Calculated properties

Compound & Symmetry & expt. & Functional & Remark & Highest Γ-point phonon frequency [cm⁻¹] \\
\hline
thulium oxide iodide (TmOI) & No. 129 & - & r²SCAN+rVV10 & without LO-TO splitting & 547 \\
Zr$_4$SiN$_2$ & No. 63 & - & r²SCAN & without LO-TO splitting & 515 \\
trilithium tantalate (Li$_3$TaO$_4$) & No. 13 & - & r²SCAN & without LO-TO splitting & 808 \\
iron(III) oxyfluoride (FeOF) & No. 84 & - & r²SCAN+U & without LO-TO splitting & 715 \\
ordered CuInSe$_{0.5}$S$_{1.5}$ & No. 5 & - & r²SCAN & without LO-TO splitting & 310 \\
BaMnO(BO$_3$) & No. 62 & - & r²SCAN+U & without LO-TO splitting & 1311 \\
silver zinc iodide (Ag$_2$ZnI$_4$) & No. 31 & - & r²SCAN+rVV10 & without LO-TO splitting & 181 \\
V2O5 & C2/m & V2O5 (Pmmn): highest zone-centre phonon 992 cm⁻¹ (Raman spectroscopy) & r²SCAN+rVV10 & without LO-TO splitting & 1035 \\
K3Na2LiTeO6 & Cc & - & r²SCAN & without LO-TO splitting & 660 \\
Zr5Ga2C3 & R-3m & - & r²SCAN & without LO-TO splitting & 594 \\
tricalcium tungstate (Ca$_3$WO$_6$) & No. 12 & Ca3WO6 (P21/c): highest zone-centre phonon 811 cm⁻¹ (powder, Raman) & r²SCAN & has imaginary modes; without LO-TO splitting & 825 \\
zinc-blende BP & F-43m & highest zone-centre phonon 794 cm⁻¹ (zinc blende, 300 K, Raman scattering) & r²SCAN & without LO-TO splitting & 818 \\